First-principles data

WMoTe2S2, sheet by DFT (PBE) → DOS near E_F (about ±0.4 eV) 0.257 states/eV per atom
ordered Nb₃Al₀.₅Ga₀.₅ (space group Pm-3), neutral vacant Al site, 32-atom cell by r2SCAN meta-GGA → mean outward NN displacement Δr around the defect 0.015 Å, maximum change in position of a host atom 0.023 Å
AlSrGeH (space group P3m1), neutral vacant Al site, 36-atom cell, from the pure elements by r2SCAN meta-GGA → formation enthalpy 3.2 eV
RhCoRu (space group P3m1) by WC → magnetic moment per atom 0.4 μ_B/atom
HfTiCN (space group P4mm), Zr-on-Hf substitution (next to 4 C and 2 N), 25% Zr by DFT (PBEsol) → DOS near E_F (about ±0.4 eV) 0.264 states/eV per atom
(110) zinc-blende HgSe surface, 15.5 Å film by MACE-MPA-0 (machine-learned potential) → specific surface energy 0.1 J/m²
(100) BPS₄ surface (space group I-4), 13.2 Å film by PBE0@PBE → calculated band gap 3.9 eV; vs experiment: bulk BPS4 (alloy, Ibam): band gap = 3.3 eV (UV-vis-NIR spectroscopy)
Ba₃Si₄ (space group P4₂/mnm) by r2SCAN meta-GGA → a 8.580 Å, lattice constant c 11.90 Å; vs experiment: a = 8.523, c = 11.832 Å